Computed values

Crystal	Space group	Case	experiment	Theory	Remark	Result
orthorhombic Ag₃Cl₂At	Imm2	-	-	PBEsol	doubtful: it relaxed to a cell whose proportions differ from the given one's by over 8%	theoretical E_g^dir 0.576 eV
rhombohedral SbInF₆	R3̄	-	-	PET-MAD-S 1.6+D3(BJ) (machine-learned potential)	-	G_VRH 17.14 GPa; Hill-averaged Young's modulus 40.75 GPa; elastic stiffness constant C11 35.97 GPa; elastic stiffness constant C12 1.73 GPa; elastic stiffness constant C13 22.50 GPa; elastic stiffness constant C33 61.16 GPa
trigonal MoPtTe₄ (molybdenum platinum telluride)	P3̄m1	-	-	r2SCAN+rVV10	-	wavenumber of the lowest-lying optical phonon at the Brillouin zone centre (negative if imaginary) 30.73 cm⁻¹
Ta3Pd	Cmmm	-	-	r2SCAN	-	cell volume per atom 17.1 Å3/atom
trigonal GeHf₂Te₃	P3̄m1	-	-	optB88-vdW	-	wavenumber of the lowest-lying optical phonon at the Brillouin zone centre (negative if imaginary) -26.00 cm⁻¹
orthorhombic intermetallic MoNbPd₄	Pmmm	-	-	PET-OMAD-S (machine-learned potential)	without LO-TO splitting	maximum zone-center phonon frequency (no LO-TO splitting) 221 cm⁻¹
monoclinic LaAlSeS	Pm	(001) biaxial strain, ε = -1.6%	-	PBEsol	doubtful: the gap is so narrow that the bands may be crossed or inverted	theoretical E_g^dir 0.732 eV
CaFe2O4-type SrSc₂O₄	-	-	-	PBEsol	-	E_form -3.45 eV atom⁻¹
rhombohedral intermetallic Ca₂Rh₃Li	R3̄m	-	-	HSE06	-	theoretical band gap E_g 0.00 eV
K3BAsP	Cc	-	-	BEEF-vdW	-	directionally averaged hole effective mass (harmonic mean) 1.142 m_e; enthalpy of mixing ΔH_mix from the C2/c end members K₃BP₂ and K₃BAs₂ 0.112 meV atom⁻¹
trigonal BTeF	P3m1	-	-	r2SCAN+D3(BJ)	-	density 4.438 g cm⁻³; mean distance to the closest neighbouring atom 1.676 Å; length of lattice vector a 3.608 Å; ⟨d⟩ from the Te site to its 3 NNs 2.319 Å
orthorhombic Ca₈N₂Bi₂TeSe	Amm2	-	-	PBEsol	-	directionally averaged hole effective mass (harmonic mean) 0.222 m_e; G_VRH 31.34 GPa; Hill-averaged Young's modulus 77.24 GPa; Hill-averaged Poisson ratio 0.232; aggregate compressional wave velocity V_P 4.427 km/s
ZnO	P42/mnm	+2.4% uniaxial strain along [001]	unstrained ZnO (P63mc): volume = 11.90 Å³/atom (298 K, diffraction)	r2SCAN	-	cell volume per atom 12.4 Å3/atom
monoclinic PtGeS₂Se	C2/m	-	-	r2SCAN+rVV10	-	cell volume per atom 22.6 Å3/atom
tetragonal HfNI	P4/nmm	-	-	rVV10	-	cell volume per atom 22.3 Å3/atom
rhombohedral In₃Ga₂P₄Sb	R3m	(0001) biaxial strain, ε = +1.6%	-	r2SCAN	-	elastic strain energy 5.331 meV atom⁻¹; average of the two in-plane principal stresses (tension taken as positive) 2.062 GPa